First-principles data

A (10-17)-oriented surface of C8 O15 Te1 (R3, no. 146) was studied in DFT-r2SCAN, where its surface energy σ equals 0.03 J/m^2.
Within DFT-r2SCAN, Al2 Ba1 C2 (I4/mcm, no. 140) is found to have a formation energy from the elements of -0.04 eV atom⁻¹.
CaTe (F-43m) was studied in DFT-r2SCAN, where its theoretical band gap equals 3.38 eV. Measurements on CaTe (Fm-3m) find an optical gap of 4.1 eV.
A (0001)-oriented surface of Be1 P4 Sr2 Zn3 (P-3m1, no. 164) was studied in DFT-r2SCAN, where its surface energy σ equals 0.60 J/m^2.
As6 Ga1 In5 Te6 Zn6 (Pmm2, no. 25) was studied in r²SCAN+rVV10, where its bulk modulus B equals 57 GPa.
Ag1 Ga1 Mg6 S8 (Cm, no. 8) was studied in DFT-HSE06, where its theoretical band gap equals 2.56 eV.
Within r²SCAN+rVV10, Ac1 P1 S1 (Pnma, no. 62) is found to have a shear modulus of 41 GPa and an E of 103 GPa.
Be1 Cd1 Te2 (P-42c, no. 112) was studied in r²SCAN+rVV10, where its bulk modulus B equals 51 GPa.
As4 Co4 Fe1 (I4/m, no. 87) was studied in DFT-r2SCAN, where its net magnetization equals 0.89 μB per atom.
Within learned potential, on a structure that it relaxed and DFT didn't, the (0001) surface of Ru3Pt (P-3m1) (slab: large) is found to have a H adsorption energy from a machine-learned potential (geometry optimized with that potential, not DFT) of -0.23 eV.
Sr5PtSe4 (R-3m) was studied in DFT-HSE06, where its theoretical minimum vertical gap between the valence and conduction bands equals 2.42 eV and its theoretical E_g (with SOC) equals 2.00 eV.
Within DFT-r2SCAN, Co1 Ge2 O6 (P4_2/mnm, no. 136) is found to have an atomic volume of 9.1 A^3/atom.
Al5 Mg1 Nb2 Sc1 Zr1 (R-3m, no. 166) was studied in DFT-r2SCAN, where its bulk modulus B equals 113 GPa.
Within DD-r²SCANH with spin-orbit coupling, MgCdSn2P4 (I-4) is found to have a theoretical band gap of 1.98 eV.
Ta1 W7 (Im-3m, no. 229) was studied in DFT-r2SCAN, where its shear modulus equals 144 GPa and its E equals 375 GPa.
A (10-10)-oriented surface of actinium bromide (AcBr3) (P6_3/m, no. 176) was studied in r²SCAN+rVV10, where its E_vac − E_VBM equals 7.40 eV.